Computed values

[r²SCAN] Hf2PtRh in Cmcm: crystal density = 15.06 g/cm3, signed distance to the hull of all other phases (positive above) = 23 meV atom⁻¹, atomisation energy per atom = 7.06 eV/atom, total density of states (TDOS) at EF = 0.43 per eV per atom
[r2SCAN+rVV10] zircon scandium vanadate: B0 = 169 GPa [observed: bulk modulus = 178 GPa (zircon, 300 K, high-pressure powder XRD)]